GLLB-SC run on Cu2CdTiS4 [I-42m], -1.5% uniaxial strain along [100], other dimensions held finished: theoretical band gap = 1.74 eV
HSE run on ordered MgSe0.5Te0.5 [I-42d], +0.75% biaxial strain in the (100) plane finished: theoretical band gap = 3.21 eV
GW (G₀W₀@r2SCAN) run on BaCdS2 [R-3m] finished: theoretical band gap = 3.94 eV
HSE run on Ba2V2Se2OF2 [I4/mmm], -0.75% uniaxial strain along [100] (remark: not the ground state) finished: theoretical band gap = 1.58 eV
HSE run on ordered Hf0.5Zr0.5O2 [Cmmm], at 12 GPa finished: theoretical band gap = 5.39 eV
BEEF-vdW run on YGa [Cmcm] finished: theoretical band gap = 0.00 eV
rVV10 run on chromium diselenide [Cmcm] finished: theoretical band gap = 0.34 eV [measured: CrSe2 (1H (trigonal prismatic) monolayer, P63/mmc): band gap 0.75 eV (monolayer, film, nanostructure, scanning tunneling spectroscopy)]
WC run on Li2BiAsO6 [C2] finished: theoretical band gap = 1.55 eV
HISS run on ScNbW4 [F-43m] finished: theoretical band gap = 0.00 eV
DD-r2SCANH run on zinc blende beryllium sulfide, +2% biaxial strain in the (111) plane, other dimensions held finished: theoretical band gap = 4.69 eV [measured: unstrained BeS (F-43m): band gap 5.5 eV]
v2-sregTM run on Cd3ZnSeTe3 [R3m] finished: theoretical band gap = 0.75 eV
r²SCAN run on Ba2LaTaO6 [C2/m], at 10 GPa finished: theoretical band gap = 4.20 eV
HSE run on NbMoSeTe3 [P3m1] finished: theoretical band gap = 0.00 eV
GGA-PBEsol run on TaW3B4 [Pmm2] finished: theoretical band gap = 0.00 eV
r²SCAN run on GaAl2As3 [Immm] finished: theoretical band gap = 0.00 eV
r2SCAN+rVV10 run on MgHgBeS3 [Imm2], -4.5% biaxial strain in the (001) plane finished: theoretical band gap = 1.89 eV